Ti₂ZrMoTe₈ (P2/m), two-dimensional (2D) nanosheet, 1 layer by r²SCAN+rVV10 (remark: not the ground state) => magnetic moment per atom 0.20 μB/atom
FeCuSb2O6 (R3) by DFT-PBEsol (remark: doubtful: a reported test of magnetic order or of stability may not show what is said of it) => magnetic moment per atom 0.50 μB/atom
Mn₃CuO₄ (Fmmm) by hybrid DFT (HSE06) => magnetic moment per atom 1.25 μB/atom
Rb₂ReBr₆ (Fm3̄m), (111) facet, 12.1 Å film by optPBE-vdW (remark: not the ground state) => magnetic moment per atom 0.33 μB/atom
NpAu₂Si₂ (I4/mmm) by DFT (LDA) => magnetic moment per atom 0.79 μB/atom
L12 CrPt₃ by vdW-DF-cx => magnetic moment per atom 0.68 μB/atom [lab value: saturation moment per atom 0.63 μB (spontaneous magnetization)]
CoNiCu (P4/nmm), (100) facet, 3.7 Å film by SCAN+rVV10 => magnetic moment per atom 0.95 μB/atom
Mg4CuO5 (I4/m) by v2-sregTM => magnetic moment per atom 0.10 μB/atom